PBEsol run on triclinic AgSnF6 in P-1, No. 2, -1.5% biaxial strain in the (001) plane (remark: doubtful: two programs disagree under PBEsol) finished: volume = 15.1 Å³ per atom; vs experiment: unstrained AgSnF6 (P-1): volume = 14.73 Å³/atom (diffraction)
rSCAN run on cubic MgAgPdZn in F-43m, No. 216 finished: volume = 15.6 Å³ per atom
r2SCAN run on hexagonal Cu5Si in P-62m, No. 189, -1% uniaxial strain along [11-20] finished: volume = 11.5 Å³ per atom
r2SCAN+SOC run on rhombohedral Y6BiO12 in R-3, No. 148, -4.5% biaxial strain in the (11-20) plane finished: volume = 13.3 Å³ per atom
PET-OMat-S+D3(BJ) (machine-learned potential) run on tetragonal Ca4AsPO in I4mm, No. 107 finished: volume = 21.7 Å³ per atom
r2SCAN+D3(BJ) run on trigonal HfPt4Se9Te in P3m1, No. 156 finished: volume = 22.3 Å³ per atom
EAM (force field) run on tetragonal Co2Ni3Cu in P4/mmm, No. 123 finished: volume = 11.1 Å³ per atom
r2SCAN run on tetragonal AlN in P42/mnm, No. 136 finished: volume = 10.8 Å³ per atom; vs experiment: AlN (P63mc): volume = 10.43 Å³/atom (diffraction)
r2SCAN+D3(BJ) run on cubic SnCl4 in P-43m, No. 215 (remark: doubtful: two programs disagree under rev-vdW-DF2) finished: volume = 29.9 Å³ per atom
PBEsol run on TiTaNbAl in F-43m finished: volume = 16.7 Å³ per atom
PBEsol run on trigonal RbGeSbBr6 in P312, No. 149, +1% uniaxial strain along [0001] finished: volume = 37.7 Å³ per atom
HSE12 run on Hf3ScAg4 in I4mm finished: volume = 19.8 Å³ per atom
HSE06 run on Pb5SnSe6 in P-3m1 finished: volume = 29.0 Å³ per atom
r2SCAN run on rhombohedral CdZn3S3Se in R3m, No. 160 finished: volume = 21.7 Å³ per atom
PBEsol+D3 run on KNa2ZnH5 in Immm, -1.5% biaxial strain in the (001) plane finished: volume = 11.9 Å³ per atom
WC run on tetragonal SrZrO2S in P4mm, No. 99 finished: volume = 18.0 Å³ per atom
PBEsol run on A15 Mo3Sn in Pm-3n, -0.8% biaxial strain in the (110) plane finished: volume = 16.1 Å³ per atom
PBEsol run on orthorhombic MgHg3O4 in Cmmm, No. 65 finished: volume = 13.3 Å³ per atom
PBEsol run on tetragonal BaMg2AgAl in I4mm, No. 107 finished: volume = 26.2 Å³ per atom
PET-OMat-S (machine-learned potential) run on orthorhombic Ta2NbV3Mn6 in Cmmm, No. 65 finished: volume = 13.2 Å³ per atom
MS-B86bl run on cubic Ga3AlN4 in P-43m, No. 215, +2.4% biaxial strain in the (001) plane finished: volume = 11.5 Å³ per atom
LDA run on tetragonal V6RuMo in P4/mmm, No. 123 finished: volume = 12.8 Å³ per atom
PBEsol0 run on trigonal KGeO6I in P312, No. 149, +2.4% uniaxial strain along [1-100] finished: volume = 14.5 Å³ per atom
HSE06 run on rhombohedral NiY2SiO6 in R-3, No. 148 finished: volume = 10.2 Å³ per atom